DFT results

## orthorhombic LaYAl2O6 (Imm2)
r²SCAN results
formation enthalpy: -3.60 eV per atom

## SnSi5 (P3m1)
PET-MAD-S 1.6 (machine-learned potential) results
formation enthalpy: 0.11 eV per atom

## rhombohedral NaLiNb2Se6 (R32)
SevenNet-0 (machine-learned potential) results
formation enthalpy: -0.71 eV per atom

## A15 V3Si (Pm-3n)
WC results
remark: doubtful: it includes the strain energy of another functional's geometry
formation enthalpy: -0.50 eV per atom
observed: formation enthalpy = -150.62 kJ/mol (298 K)

## tetragonal magnesium metaniobate (MgNb2O6) (P42/mnm)
GGA-PBE results
formation enthalpy: -2.71 eV per atom
observed: MgNb2O6 (Pbcn): formation enthalpy = -2576 kJ/mol, or -2.966 eV/atom (powder, DSC heat of reaction of MgO with Nb2O5)

## orthorhombic HgZn2Se3 (Immm)
GGA-PBEsol results
formation enthalpy: -0.29 eV per atom

## tetragonal In2GaSb3 (I-4m2)
PBEsol+D3 results
formation enthalpy: -0.08 eV per atom

## monoclinic Rb6TiCrO7 (Pc)
PBE+U results
formation enthalpy: -2.21 eV per atom

## β-quartz germanium(IV) oxide (P6222)
GGA-PBE results
remark: doubtful: it includes the strain energy of another functional's geometry
formation enthalpy: -1.48 eV per atom
observed: GeO2 (phase not stated): formation enthalpy = -131.7 kcal/mol, or -1.904 eV/atom (298 K)

## trigonal HgZnTe2 (P3m1)
r²SCAN+D3(BJ) results
remark: doubtful: it includes the strain energy of another functional's geometry
formation enthalpy: -0.34 eV per atom

## K3Eu2AuAs2 (P63/mmc)
PBE+U results
formation enthalpy: -0.52 eV per atom

## trigonal In3GaSe3S (P3m1)
PBE+D3(BJ) results
formation enthalpy: -0.51 eV per atom